DFT results

Y4NiS3 in P2/c, #13, (121) facet, ISPIN = 1 by r2SCAN -> work function 3.0 eV
Cu3TiTe4 in P-42m, #111 by r²SCAN+rVV10 -> volume 25 Å³/atom
beta-molybdenum diboride in R-3m, #166 by r2SCAN -> bulk modulus 312 GPa; vs expt.: bulk modulus 314 GPa (powder, synchrotron XRD in diamond anvil cell to 24.1 GPa)
CoAlSi in Pnma, #62 by r2SCAN -> volume 14 Å³/atom
YbHf7O6N6 in Pa-3, #205 by HSE06 -> calculated least direct gap 0.94 eV
Ac4Ni3Ir in Pmm2, #25 by r2SCAN -> density 10.33 g/cm³, energy above competing phases 63 meV/atom, cohesive energy 4.72 eV/atom, states at Fermi level 0.68 per eV per atom
Mg2HgCdS4 in I-42m, #121 by HSE06 -> calculated band gap 2.6 eV
NaHf5Ta3Sb4S24 in P312, #149 by r2SCAN -> volume 25 Å³/atom
niobium monosulfide in I4_1md, #109 by r²SCAN+rVV10 -> calculated band gap 0.0 eV
Ir7Si4 in R-3m, #166 by r2SCAN -> net magnetic moment 0.0 μB/atom
LiLa2CoO6 in R-3, #148 by r²SCAN+U -> largest atomic moment 1.66 μB, magnetisation 0.00 T, lead of parallel spins over the best other order -6 meV per magnetic atom
AcAsS in Pnma, #62 by r2SCAN -> formation energy -1.9 eV/atom
Ge2Ta2O9 in C2/c, #15 by r2SCAN -> formation energy -2.5 eV/atom
silver bismuth sulfide in R-3m, #166, (10-14) facet by r²SCAN+rVV10 -> ionization energy 4.6 eV
La2Ir in R-3m by r2SCAN -> density 7.89 g/cm³, cohesive energy 5.68 eV/atom, states at Fermi level 0.929 per eV per atom
Zr4SiCN4 in P3m1, #156 by r2SCAN -> net magnetic moment 0.0 μB/atom